Computed values

Formula, Symmetry, Case, measured, Method, Result
Ba2AuP, P21/m, -, -, HSE, theoretical band gap 1.05 eV
MnAl2Sb2Te, P3m1, -, -, r2SCAN+rVV10, largest atomic moment 4.34 μB; magnetisation 0.00 T; lead of parallel spins over the best other order -60 meV per magnetic atom
NiPdO2, Pmna, -, -, r2SCAN+U, largest atomic moment 1.61 μB; magnetisation 0.00 T; lead of parallel spins over the best other order -29.5 meV per magnetic atom
Ag4Br, Cmcm, (010) surface plane, -, r2SCAN+rVV10, surface energy 0.15 J/m²
Cu3BeS4, I-42m, spin-orbit: if heavy, -, r²SCAN, "resistivity at 300 K of a square wire 8 nm wide in r2SCAN, with any correction for spin-orbit coupling 48.3 μΩ cm"
Co3RuN4, P-43m, -, -, r²SCAN, volume 10.1 Å³ per atom
Mg3Ti4N7, R3, (12-32) surface plane, -, r²SCAN, surface energy 1.24 J/m²
In4S3, Pnnm, "temperature: 300, bands: hse06, carriers: electrons, doping: 19", -, "strained cells' levels (r2SCAN, without spin-orbit coupling)", electrons' deformation potential 2.0 eV
GaSe, P-6m2, -, formation enthalpy = -159 kJ/mol (298 K), r2SCAN+rVV10, formation energy -0.68 eV per atom
In3SbSe2, I4/mmm, (112) surface plane, -, r2SCAN+rVV10, surface energy 0.51 J/m²
TiRuSi, Pnma, (201) surface plane, -, r²SCAN, work function 4.24 eV
KNaGa10N10H2, P3m1, temperature: 300, -, "Boltzmann equation in PET-MAD, on a structure that the potential relaxed and DFT didn't", "mean lattice thermal conductivity at 300 K by the Boltzmann equation in a learned potential 36.16 W/(m K); mean lattice thermal conductivity with one isotope of each element at 300 K by the Boltzmann equation in a learned potential 41.03 W/(m K); mean width of the phonons, as a share of their frequency, at 300 K by the Boltzmann equation in a learned potential 0.51 %; share of the lattice thermal conductivity that is tunnelling between modes at 300 K by the Boltzmann equation in a learned potential 0.59 %; share of the heat-carrying phonons' scattering that is by four-phonon collisions at 300 K by the Boltzmann equation in a learned potential 5.5 %; free path beyond which half of the heat is carried at 300 K by the Boltzmann equation in a learned potential 70.7 nm"